First-principles data

Task: estimate the r2SCAN+rVV10 result for the (001) surface plane of CuRbTe (P4/nmm).
Answer: surface energy 0.2 J/m^2

Task: estimate the DFT-HSE06 result for CaRa$_{2}$H$_{2}$O$_{2}$ (I4/mmm).
Answer: computed min. direct gap 4.63 eV, computed band gap with SOC 4.07 eV, volumetric mass density 6.06 g/cm^3 and decomposition energy ΔE$_{d}$ (compound minus competing phases) 24 meV atom⁻¹

Q: What does DFT-r2SCAN give for Al$_{18}$AuPtBa$_{5}$ (P4/nmm)?
A: The heat of formation is -0.4 eV atom⁻¹.

Task: estimate the r2SCAN+rVV10 result for a neutral vacancy on the sulfur sublattice (V$_{\mathrm{S}}$) in AlCa$_{3}$LiAs$_{2}$S$_{2}$ (R3m).
Answer: vacancy-induced change in total magnetic moment 0.00 μB

Task: estimate the r2SCAN+rVV10 result for Mo$_{35}$CsSb$_{14}$P$_{28}$ (P-6).
Answer: computed VBM–CBM gap 0.0 eV

Q: What does r2SCAN+U give for the (110) surface of Ge2MoO6 (P42/mnm)?
A: The surface energy is 1.0 J/m^2.

Q: What does DFT-r2SCAN give for YCaLi$_{3}$SiN$_{4}$ (C2/m)?
A: The V/N is 11 Å3/atom.

Task: estimate the DFT-r2SCAN result for Ni$_{2}$Fe (Pmma).
Answer: net magnetization 1.5 Bohr magnetons per atom
As measured, Ni2Fe (alloy, Fm-3m) has a saturation moment per atom of 1.444 μB (2 K, SQUID).

Q: What does DFT-r2SCAN give for Ir$_{3}$Ba$_{4}$O$_{12}$ (R-3m)?
A: The V/N is 15 Å3/atom.

Task: estimate the r2SCAN+rVV10 result for Li4Ag5CuCd4In10S24 (P-4).
Answer: Young's modulus 44 GPa

Q: What does DFT-r2SCAN give for Hf$_{2}$ZnO$_{5}$ (Cmcm)?
A: The volumetric mass density is 7.81 g/cm^3, the decomposition energy ΔE$_{d}$ (compound minus competing phases) is 84 meV atom⁻¹ and the crystal binding energy relative to isolated atoms is 6.73 eV atom⁻¹.

Q: What does DFT-r2SCAN give for Co3ZnSn2 (P-6m2)?
A: The largest atom-resolved magnetic moment is 1.55 μB, the saturation magnetic polarisation J$_{s}$ is 0.00 T, the abs((N_↑ − N_↓)/(N_↑ + N_↓)) at E$_{F}$ is 0.00 % and the lowest energy among non-FM spin configurations, referenced to FM is -17.3 meV per magnetic atom.